Computed values

compound	symmetry	system	theory	remark	formation energy [eV/atom]	experiment
BiAs3Se3Te3	-	two-dimensional structure	rSCAN	-	-0.1	-
MnHfSi	P6_3/mmc, #194	-	MACE-MPA-0 (machine-learned potential)	-	-0.5	-
PbRuO3	I4/mcm, #140	-	GGA-PBEsol	-	-1.0	-
Co2MoVSb4	P-6m2	-	PW91	-	0.2	-
VWCN	P3m1, #156	-	DFT-LDA	doubtful: it includes the strain energy of another functional's geometry	-0.9	-
Ti2PtNiSi2	Pmn2_1, #31	-	SevenNet-l3i5 (machine-learned potential)	-	-0.9	-
BaSr2Ti3O9	P4/mmm	-	r2SCAN+rVV10	doubtful: it includes the strain energy of another functional's geometry	-3.6	-
Ga3P2N	Cmc21	-	PET-OMAD-S (machine-learned potential)	-	-0.4	-
PbZnSe2	P-6m2	-	DFT-LDA	-	-0.3	-
Au4InSb	R3, #146	-	PET-OMAD-S (machine-learned potential)	-	0.0	-
Mg2Zn	R32, #155	-	GGA-PBE	-	0.0	-
YSn2	Cmce, #64	-	GGA-PBEsol	-	-0.6	YSn2 (Cmcm): formation enthalpy = -195 kJ/mol (give or take 0.043, at room temperature, by calorimetry)
BaHgFeAs2	F222, #22	-	RPBE	doubtful: it includes the strain energy of another functional's geometry	-0.4	-
Ba2CuS3	P-6, #174	-	GGA-PBEsol	-	-1.1	-
Ta2NbCN2	P3m1, #156	-	DFT-LDA	doubtful: it includes the strain energy of another functional's geometry	-1.2	-
scandium tantalate (ScTaO4)	Cmmm, #65	-	DFT-LDA	-	-3.5	-
CaAgCoAs2	I-4m2, #119	-	SevenNet-l3i5 (machine-learned potential)	-	-0.3	-
PtCu4	R-3m, #166	-	GGA-PBEsol	-	0.0	-
WMo3Se8	P-6m2	-	rSCAN	doubtful: it includes the strain energy of another functional's geometry	-0.7	-
BaCa2Ti3O9	Cmmm, #65	-	GGA-PBEsol	-	-3.2	-
Ga2Al2N3As	Pm, #6	-	GGA-PBE	doubtful: it includes the strain energy of another functional's geometry	-0.5	-
AuGa3	Pm-3n	-	GGA-PBE	-	0.0	-
ordered Zr0.5Ti0.5Si	Pmc2_1, #26	-	GGA-PBE	doubtful: it includes the strain energy of another functional's geometry	-0.8	-
Li4NH	I41/a	-	GGA-PBE	-	-0.4	-